trigonal Ni<sub>2</sub>Fe<sub>2</sub>O<sub>3</sub>(SeO<sub>3</sub>)<sub>2</sub> in P321 by r2SCAN+U+rVV10 → magnetization M 0.00 Bohr magnetons per atom
monoclinic Nb<sub>3</sub>C in C2/m by r2SCAN → density 8.00 g/cm^3, energy above the convex hull of competing phases 28 meV atom⁻¹, crystal binding energy relative to isolated atoms 7.14 eV/atom, density of states at the Fermi energy 0.62 per eV per atom
triclinic La<sub>3</sub>As<sub>4</sub> in P-1 by r2SCAN+rVV10 → V/N 28.7 Å3/atom
iron(II) molybdate in P-1 by r2SCAN+U → density 5.46 g/cm^3 [lab value: FeMoO4 (β (MnMoO4 type, monoclinic), C2/m): density = 4.368 g/cm³ (X-ray density)]
orthorhombic CaZnSn<sub>2</sub> in Cmcm by r2SCAN → density 5.53 g/cm^3, energy above the convex hull of competing phases 98 meV atom⁻¹, crystal binding energy relative to isolated atoms 2.86 eV/atom, density of states at the Fermi energy 0.28 per eV per atom
SrZrO3 in Pnma, (121) surface by r2SCAN → γ<sub>surf</sub> 1.32 J/m^2
Cu3Au-type Sc<sub>3</sub>In by r2SCAN → enthalpy of formation -0.36 eV/atom
monoclinic P<sub>2</sub>Se<sub>3</sub> (diphosphorus triselenide) in P2<sub>1</sub>/c by r2SCAN+rVV10 → magnetization M 0.00 Bohr magnetons per atom
orthorhombic Nb<sub>2</sub>O<sub>5</sub> (niobium pentoxide) in Pbam, treated as non-magnetic by r2SCAN → V/N 12.3 Å3/atom [lab value: Nb2O5 (C2/c): volume = 11.91 Å³/atom (diffraction)]
monoclinic TaS<sub>3</sub> (tantalum trisulfide) in P2<sub>1</sub>/m by r2SCAN+rVV10 → enthalpy of formation -0.96 eV/atom
NaBaWMoO6 in F-43m by r2SCAN+U → density 6.85 g/cm^3, energy above the convex hull of competing phases 16 meV atom⁻¹
layered LiTiO2 in R-3m by r2SCAN (remark: the magnetic order is undecided) → magnetization M 0.00 Bohr magnetons per atom
cubic As<sub>2</sub>Te<sub>3</sub> (arsenic telluride) in Ia-3, (110) surface plane by r2SCAN+D4 (remark: perhaps lowered by a distortion) → γ<sub>surf</sub> 0.32 J/m^2
FeAlGe2 in P4/nmm by r2SCAN → magnetization M 0.00 Bohr magnetons per atom
orthorhombic CoInIrS<sub>4</sub> in Imma by r2SCAN+rVV10 (remark: the magnetic order is undecided) → site magnetic moment (max.) 1.00 μ_B, spontaneous magnetization 0.00 T, magnitude of the spin polarization at the Fermi level 0.00 %, energy of the lowest non-ferromagnetic order relative to the ferromagnetic state -2 meV per magnetic atom
orthorhombic Ga<sub>2</sub>ZrO<sub>5</sub> in Pbam by r2SCAN → V/N 10.4 Å3/atom